Task: estimate the PBE+D3(BJ) result for BiSb3Se2Te3S in Cm.
Answer: mean atomic volume 29.1 Å³/atom

Q: What does rev-vdW-DF2 give for SnGeSeTe in Pm?
A: The mean atomic volume is 27.8 Å³/atom.

Task: estimate the Stillinger-Weber (force field) result for ordered CdS0.4Se0.4Te0.2 in I-4m2.
Answer: mean atomic volume 27.6 Å³/atom

Q: What does r2SCAN meta-GGA give for ordered Sn0.5Si0.5O2 in P21212?
A: The mean atomic volume is 9.7 Å³/atom.

Q: What does DFT (PBEsol) give for rutile vanadium(IV) oxide?
A: The mean atomic volume is 9.7 Å³/atom.
In experiments on it, the volume is 9.77 Å³/atom (diffraction).

Q: What does SevenNet-0 (machine-learned potential) give for CsRbGeF6 in F-43m?
A: The mean atomic volume is 20.2 Å³/atom.

Q: What does r2SCAN meta-GGA give for Ag2SbPS6 in Cm?
A: The mean atomic volume is 23.5 Å³/atom.

Q: What does DFT (PBEsol) give for ordered Ba0.5Sr0.5Hf0.25Zr0.75O3 in P4mm?
A: The mean atomic volume is 14.3 Å³/atom.

Task: estimate the PET-MAD-S 1.6 (machine-learned potential) result for hexagonal close-packed rhenium.
Answer: mean atomic volume 14.7 Å³/atom
Experiment gives it a volume of 14.71 Å³/atom (diffraction).

Task: estimate the DFT (PBEsol) result for Zr2CS MAX phase in P63/mmc.
Answer: mean atomic volume 15.0 Å³/atom
Experiment gives it a volume of 15.12 Å³/atom (diffraction).

Task: estimate the SevenNet-0 (machine-learned potential) result for Ti2GeSi3 in C2.
Answer: mean atomic volume 14.7 Å³/atom

Task: estimate the PBE+D3(BJ) result for ordered AlTe0.5Se0.5 in R3m.
Answer: mean atomic volume 27.3 Å³/atom